With DFT-r2SCAN, we obtain for Na<sub>2</sub>RhSr<sub>6</sub> (space group Fm-3m) a unscreened plasma energy of free electrons of 2.62 eV, a lowest plasmon of 4.94 eV, a width of clear window above plasmon of 0.00 eV, a plasmonic quality −ε1/ε2 at 633 nm of 1.4, a sunlight absorbed by an opaque piece of 34 % and a daylight through a 10 nm film of 64 %.
With DFT-r2SCAN, we obtain for Cu<sub>4</sub>Hf<sub>3</sub>Si<sub>2</sub> (space group P-62m) a states at the Fermi level of 0.33 per eV per atom.
Calculations on LaPd<sub>2</sub>Y<sub>2</sub> (space group P4/mbm) with DFT-r2SCAN yield an interband ε2 (0.5 eV) of 87, an interband ε2 (0.75 eV) of 45, an interband ε2 (1 eV) of 33, an interband ε2 (1.25 eV) of 26, an interband ε2 (1.5 eV) of 23 and an interband ε2 (2 eV) of 18.
With DFT-r2SCAN, we obtain for BLa<sub>2</sub>Li<sub>2</sub>Rh<sub>4</sub> (space group I4/mmm) a field gradient Vzz (Li) of -0.16 ×10²¹ V/m², a field gradient's asymmetry (Li) of 0.00, a quadrupole coupling size (Li) of 0.159 MHz, a highest NQR line (Li) of 0.079 MHz, a field gradient Vzz (La) of -1.14 ×10²¹ V/m² and a field gradient's asymmetry (La) of 0.00.
With DFT-r2SCAN, we obtain for As<sub>2</sub>LaRu (space group I4/mmm) a formation energy of -1.0 eV per atom.
Calculations on β-cobalt aluminide with DFT-r2SCAN yield a bulk modulus of 177 GPa. Experiment gives it a bulk modulus of 162 GPa.
With DFT-HSE06, we obtain for CsCu<sub>3</sub>Er<sub>2</sub>Se<sub>5</sub> (space group Cmcm) (remark: 4f levels left out) a calculated least direct gap of 2.23 eV.
With r2SCAN+U, we obtain for scheelite-type terbium chromate(V) a bulk modulus of 160 GPa.
With DFT-r2SCAN, we obtain for Ac(OH)S (space group P3m1) an electron mass (in the ab plane) of 0.42 m_e and an electron mass (along c) of 0.49 m_e.
Calculations on AuZnGa4 (space group P222) with DFT-r2SCAN yield a colour CIELAB (L*) of 92, a colour CIELAB (a*) of 0.00, a colour CIELAB (b*) of 0.00 and a colour CIELAB (C*) of 0.00.
Calculations on Ba4S3 (space group R-3m) with r2SCAN+rVV10 yield a mean Bader charge (Ba) of 1.25 e and a mean Bader charge (S) of -1.50 e.
With DFT-r2SCAN, we obtain for Hf<sub>6</sub>IrSn (space group R-3) a states at the Fermi level of 0.57 per eV per atom.
With r2SCAN+rVV10, we obtain for I<sub>6</sub>PdTc (space group C2/m) a hole mass (at 6° from [101]) of 0.55 m_e, a hole mass (at 5° from [10−1]) of 6.2 m_e and a hole mass (along b) of 12 m_e.
With DFT-r2SCAN, we obtain for Co1 Cu1 Ni1 S4 (space group Imma) an elastic constant (C44) of 55.1 GPa, an elastic constant (C55) of 53.0 GPa and an elastic constant (C66) of 49.1 GPa.
Calculations on Cr<sub>3</sub>Na<sub>4</sub>O<sub>14</sub>U (space group P-1) with DFT-r2SCAN yield a nearest neighbours (Cr–O) of 1.61 Å, a nearest neighbours (U–O) of 1.80 Å and a nearest neighbours (Na–O) of 2.31 Å.
Calculations on Ag3NSeO3 (space group R3c) with DFT-r2SCAN yield a mean electron effective mass of 0.47 electron masses.